First-principles data

When a (101)-oriented surface of CoFe4Si in #123 (10.6-Å-thick slab) is calculated with HSE06, the work function is 3.84 eV.

When a (100)-oriented surface of Al2GaPAs2 in #71 (7.2-Å-thick slab) is calculated with r2SCAN (remark: doubtful), the work function is 5.05 eV.

When the (110) surface of VNi2Ga in P4/mmm (5.6 Å film) is calculated with PBEsol, the work function is 4.62 eV.

When a (110)-oriented surface of platinum in #139 (11.9-Å-thick slab) is calculated with HSE06, the work function is 5.63 eV. In experiments on Pt (Fm-3m), the work function is 5.4 eV ((110) face).